{"formula": "6H-SiC", "sg": "P63mc", "experiment": "volume 10.36 Å³/atom (6-layer polytype, diffraction)", "xc": "HSE06", "average volume per atom [Å³ per atom]": 10.3}
{"formula": "Au₄ScSn", "sg": "F4̄3m, no. 216", "xc": "r2SCAN-L", "average volume per atom [Å³ per atom]": 20.4}
{"formula": "NiAs-type niobium monosulfide", "sg": "P6₃/mmc, no. 194", "case": "uniaxially strained by -1.5% along [112̄0]", "experiment": "unstrained NbS (P63/mmc): volume 15.42 Å³/atom (diffraction)", "xc": "HSE06", "average volume per atom [Å³ per atom]": 15.2}
{"formula": "Al₂Ba₃O₆", "sg": "I4/mmm, no. 139", "xc": "SevenNet-0 (machine-learned potential)", "average volume per atom [Å³ per atom]": 15.2}
{"formula": "scandium antimonide (ScSb)", "sg": "P6₃/mmc, no. 194", "case": "starting from the wurtzite structure", "experiment": "ScSb (Fm-3m): volume 25.05 Å³/atom (diffraction)", "xc": "HSE06", "average volume per atom [Å³ per atom]": 31.4}
{"formula": "Ba₂CdP₂", "sg": "Cmc2₁, no. 36", "xc": "PET-MAD-S 1.6 (machine-learned potential)", "average volume per atom [Å³ per atom]": 30.7}
{"formula": "Fe₃GeO₄", "sg": "I4̄2m, no. 121", "xc": "r²SCAN", "remark": "not the ground state", "average volume per atom [Å³ per atom]": 12.8}
{"formula": "BiCuIn₂", "sg": "R3m, no. 160", "case": "ε_biax = +1.2% in the (0001) plane", "xc": "SevenNet-0 (machine-learned potential)", "average volume per atom [Å³ per atom]": 25.3}